rhombohedral GeTe was studied in PBE, where its enthalpy of formation equals -0.09 eV per atom. As measured, it has a formation enthalpy of -0.16912 eV/atom (298 K).

Within r2SCAN, Ti3NiAl5 (Imma) is found to have an enthalpy of formation of -0.51 eV per atom.

Within r²SCAN+U, K4Ni3O7 (C2) is found to have an enthalpy of formation of -1.21 eV per atom.

RbKIF2 (I4/mmm) was studied in r2SCAN, where its enthalpy of formation equals -2.29 eV per atom.

Within r2SCAN, MgPt (P2_13) is found to have an enthalpy of formation of -0.75 eV per atom. When it is measured, the formation enthalpy is -157 kJ/mol (give or take 0.022, at 298 K, by solution calorimetry).

Within r²SCAN0, Cs3LaCl6 (Fm-3m) is found to have an enthalpy of formation of -2.48 eV per atom.

FeF4 (P2_1/c) was studied in r²SCAN+U, where its enthalpy of formation equals -2.08 eV per atom.

Y2Co9Ni6Cu2 (R-3m) was studied in r2SCAN, where its enthalpy of formation equals -0.12 eV per atom.

Within r2SCAN, Li2AuSn (F-43m) is found to have an enthalpy of formation of -0.55 eV per atom.

Within r²SCAN+rVV10, LiBeBN2 (I-4m2) is found to have an enthalpy of formation of -0.98 eV per atom.

Within PBE, LiHfIrGe (F-43m) is found to have an enthalpy of formation of -0.72 eV per atom.

SrSi(PO4)2 (C2/m) was studied in r2SCAN, where its enthalpy of formation equals -2.82 eV per atom.

Within r2SCAN, Na3Fe2S4 (P-1) is found to have an enthalpy of formation of -1.01 eV per atom.

Within PBE+U, NiFeVO5 (C2/c) is found to have an enthalpy of formation of -1.86 eV per atom.

Within r2SCAN, Ac3ZrAs5 (P6_3/m) is found to have an enthalpy of formation of -1.47 eV per atom.

Rb3As7 (R3m) was studied in HSEsol, where its enthalpy of formation equals -0.32 eV per atom.

Cs4EuBeTe4 (I222) was studied in PBE, where its enthalpy of formation equals -1.00 eV per atom.

SiO2 (Ima2) was studied in r2SCAN, where its enthalpy of formation equals -3.00 eV per atom. Experimentally, SiO2 (quartz α) has a formation enthalpy of -910.9 kJ/mol.

SrCd(O2)2 (I4_1/a) was studied in HSE06, where its enthalpy of formation equals -1.12 eV per atom.

Within r²SCAN+rVV10, SrGeP2 (Pna2_1) is found to have an enthalpy of formation of -0.66 eV per atom.

Gd4Ni3Ru3Ga2 (R-3m) was studied in r2SCAN, where its enthalpy of formation equals -0.42 eV per atom.

Within r2SCAN, Eu4N3Cl (R-3m) is found to have an enthalpy of formation of -1.50 eV per atom.

Within r2SCAN, TaP (P-6m2) is found to have an enthalpy of formation of -1.02 eV per atom.

FeInO3 (R3m) was studied in r2SCAN, where its enthalpy of formation equals -1.75 eV per atom.

Cs2S2 (Immm) was studied in r²SCAN+rVV10, where its enthalpy of formation equals -1.15 eV per atom.

Within r2SCAN, Cs2LiFe2S4 (C2) is found to have an enthalpy of formation of -1.15 eV per atom.

Within r2SCAN, chalcopyrite AgGaSe2 is found to have an enthalpy of formation of -0.54 eV per atom. Experiment gives it a formation enthalpy of -239.4 kJ/mol, or -0.6203 eV/atom (298 K, EMF).

Within PBE+D3, (S4N4)(SF2)4 (I-4) is found to have an enthalpy of formation of -0.41 eV per atom.

Within r²SCAN+rVV10, MnU2N2 (I4/mmm) is found to have an enthalpy of formation of -0.91 eV per atom.

EuNiGa4 (Cmcm) was studied in r2SCAN, where its enthalpy of formation equals -0.51 eV per atom.

Within HSE06, K2TeO3 (Cm) is found to have an enthalpy of formation of -1.46 eV per atom.

CoF2 (P-3m1) was studied in r²SCAN+U, where its enthalpy of formation equals -2.31 eV per atom. In the lab, CoF2 (P42/mnm) shows a formation enthalpy of -692 kJ/mol (single crystal, 298 K).